Calculated properties

r²SCAN+D3(BJ) run on chalcopyrite GaCuTe2 (remark: doubtful) finished: ε(0) = 13.2
GFN1-xTB (tight binding) run on Al2Ga2InAs5 in I-4m2, No. 119 finished: wavenumber of the lowest-lying optical phonon at the Brillouin zone centre (negative if imaginary) = 28.08 1/cm
MACE-MPA-0 (machine-learned potential) run on SrIr3B2 in P6/mmm finished: mean atomic volume = 13.9 Å³ per atom
PET-MAD-S 1.6+D3(BJ) (machine-learned potential) run on In4GeSb2S in I-42m, No. 121 (remark: without LO-TO splitting) finished: highest-frequency Γ mode without LO–TO splitting = 223 1/cm
PBEsol run on Ta2Ge3 in I4/mmm, No. 139 finished: mean atomic volume = 16.1 Å³ per atom
r²SCAN run on orthorhombic BaH2 finished: bulk modulus K = 31 GPa
HSE06 run on AlCuSe2 in P42/m, No. 84, (001) biaxial strain, ε = +1.5% finished: mean atomic volume = 29.6 Å³ per atom; vs measured: unstrained AlCuSe2 (I-42d): volume = 21.54 Å³/atom (diffraction)
PET-OMAD-S (machine-learned potential) run on AlGa4InN6 in P3m1, No. 156 finished: wavenumber of the lowest-lying optical phonon at the Brillouin zone centre (negative if imaginary) = 61.94 1/cm